| compound | space group | method | remark | average volume per atom [Å3/atom] | experiment |
|---|---|---|---|---|---|
| LaPd2AsP | I4mm, tetragonal | SevenNet-0 (machine-learned potential) | - | 19.1 | - |
| Ag | Fm-3m | MACE-MPA-0 (machine-learned potential) | - | 18.0 | volume = 16.87 Å³/atom (diffraction) |
| chromium(III) oxychloride | Pmmn, orthorhombic | rev-vdW-DF2 | - | 15.8 | - |
| dibarium nitride | R-3m, rhombohedral | DFT (PBEsol) | - | 33.6 | volume = 35.03 Å³/atom (293 K, diffraction) |
| carbon | R-3m, rhombohedral | rev-vdW-DF2 | - | 9.0 | C (Fd-3m): volume = 5.67 Å³/atom (diffraction) |
| Hf3ZrSe4Te4 | Cm, monoclinic | PBE+D3(BJ) | - | 26.6 | - |
| LiO4Cl | Cmcm, orthorhombic | DFT (PBE) | doubtful | 12.9 | LiO4Cl (Pnma): volume = 12.05 Å³/atom (diffraction) |
| SnPbFeTaO6 | F-43m, cubic | MACE-MPA-0 (machine-learned potential) | not the ground state | 13.2 | - |